1. GeIn₄S₄ [Pa3̄]: hybrid DFT (HSE06) theoretical band gap 2.02 eV
2. Mo₇Tc [P4/mmm]: DFT (r2SCAN) theoretical band gap 0.00 eV
3. Hg₂Mg₃Na [Pmma]: DFT (r2SCAN) theoretical band gap 0.00 eV
4. Ca₅Al₆O₁₄ (C5A3) [Cmc2₁]: DFT (r2SCAN) theoretical band gap 4.99 eV
5. Cs₄O₇V₂ [C2/m]: hybrid DFT (HSE06) theoretical band gap 5.15 eV
6. Ba₃S₇Sb₂ [C2/c]: hybrid DFT (HSE06) theoretical band gap 2.77 eV
7. layered lithium chromite: r2SCAN+U theoretical band gap 3.45 eV
8. AgAuSe [C2/m]: hybrid DFT (HSE06) theoretical band gap 0.00 eV
9. Dy₃GaS₆ [Cmc2₁]: r2SCAN+rVV10 (remark: 4f levels left out) theoretical band gap 2.43 eV [lab value: band gap = 2.8 eV (powder, optical absorption edge)]
10. Sr3Ca3Ru4O14 [P1]: DFT (r2SCAN) theoretical band gap 0.00 eV
11. AlInO₆Zn₃ [R3m]: hybrid DFT (HSE06) theoretical band gap 3.11 eV
12. Ba₂Ge₃O₈ [C2/m]: an optimally tuned hybrid with spin-orbit coupling theoretical band gap 5.21 eV
13. As₂K₂S₆Sn [P3̄]: DD-r2SCANH with spin-orbit coupling theoretical band gap 2.41 eV [lab value: optical gap = 1.89 eV (at an unstated temperature, by diffuse reflectance, on a powder)]
14. ordered Ta₀.₅Nb₀.₅O₂ [I4₁/a]: DFT (r2SCAN) theoretical band gap 0.59 eV
15. Ag₂CdSe₂SiTe₂ [C2]: hybrid DFT (HSE06) theoretical band gap 1.33 eV
16. CdMgTe₄Zn₂ [I4̄2m]: HSEsol theoretical band gap 2.16 eV